Calculated properties

PBE run on trirutile Fe₂TeO₆ (remark: not the ground state) finished: electronic DOS in a window of about ±0.4 eV centered on the Fermi energy = 0.486 states/eV per atom, spin polarization near the Fermi level = -41.40 %, maximum site-projected spin moment = 2.429 μ_B; vs experiment: ordered moment = 4.19 μB (powder, for Fe, 4.2 K, neutron diffraction)
r²SCAN run on TaWMo(010) slab (Amm2, #38), film thickness 4.5 Å (remark: doubtful) finished: electronic DOS in a window of about ±0.2 eV centered on the Fermi energy = 1.207 states/eV per atom
PBEsol run on Mg₄AsBrCl₄ (Amm2, #38) finished: m_e* = 0.29 m_0
rSCAN run on NbWSi4 (C2/m), (100) surface, 8.0 Å film (remark: doubtful: it includes the strain energy of another functional's geometry) finished: surface energy γ = 2.1 J/m^2
r²SCAN run on CsRbH₄P₂O₈ (Pm, #6) (remark: doubtful: it includes the strain energy of another functional's geometry) finished: E_form = -2.0 eV/atom
LDA run on TiMoN₂(112̄0) slab (P6̄m2, #187), film thickness 4.3 Å finished: electronic DOS in a window of about ±0.2 eV centered on the Fermi energy = 0.671 states/eV per atom
LAK run on TaPbS₂ (P6₃/mmc, #194) (remark: doubtful) finished: electronic DOS in a window of about ±0.4 eV centered on the Fermi energy = 0.308 states/eV per atom
PBE run on TaS₂, sheet finished: vacuum work function = 6.0 eV
PBE run on MoS₂, rhenium incorporated on the molybdenum sublattice in a sheet, doped with 25% rhenium finished: vacuum work function = 4.0 eV
PW91 run on Mo3Sn (P63/mmc) finished: theoretical band gap = 0.0 eV
TPSS run on SnPbSe₂ (P4/mmm, #123) finished: PbSe–SnSe mixing energy (Fm3̄m endmembers as reference) = 6.907 meV/atom
PBE run on PtSTe (P3m1, #156) finished: electronic DOS in a window of about ±0.2 eV centered on the Fermi energy = 0.245 states/eV per atom, Fermi-surface average of v_F = 4.938 10⁵ m/s
PW91 run on NiSnBr₆ (R3, #146), sheet, layer count 1 finished: E_vac − E_VBM = 6.5 eV
EAM (force field) run on Fe₂Ni₃ (Immm, #71) (remark: without LO-TO splitting) finished: ω_max(Γ) = 289 cm⁻¹
PBE run on tetragonal LaC₂(001) slab (I4/mmm, #139), film thickness 6.6 Å finished: mean NN distance = 1.698 Å, film thickness measured between the outermost atomic centers = 4.474 Å, minimum interatomic distance = 1.296 Å
PBE+D3(BJ) run on SnPt3S8 (P-3m1) (remark: doubtful: the gap is so narrow that the bands may be inverted) finished: m_e* = 0.55 m_0
MACE-MPA-0 (machine-learned potential) run on Mg₂Zn₃O₅ (R3m, #160), nitrogen incorporated on the oxygen sublattice (site 2 of 5), 1-in-15 replacement finished: ΔE_sub = 4.5 eV
PBEsol run on Sc₂GaN₃(110) slab (I4/mmm, #139), film thickness 4.4 Å finished: CBM depth below vacuum = 2.6 eV
PBEsol run on TaW(010) slab (Cmmm, #65), film thickness 13.7 Å finished: vacuum work function = 4.9 eV
PBE run on rhombohedral LaGaO₃, neutral gallium vacancy, supercell size: 30 atoms finished: net magnetic moment of the simulation cell (spin only) = 3 μ_B, maximum site-projected spin moment = 0.416 μ_B
PET-OMat-S (machine-learned potential) run on AgI (Fm3̄m, #225), zinc incorporated on the silver sublattice, 1-in-16 replacement finished: ΔE_sub = 0.2 eV
PBEsol run on Ti2CrN3 (Immm), (010) surface, 4.2 Å film finished: total magnetic moment per atom = 0.4 μB per atom
LDA (VWN) run on BN (P-6m2) finished: theoretical band gap = 4.2 eV; vs experiment: optical gap = 6.04 eV (deep-UV cryogenic micro-photoluminescence of the exciton)
HSE06@PBE run on In₃GaSe₃S (Pm, #6), sheet, layer count 1 finished: E_vac − E_VBM = 6.5 eV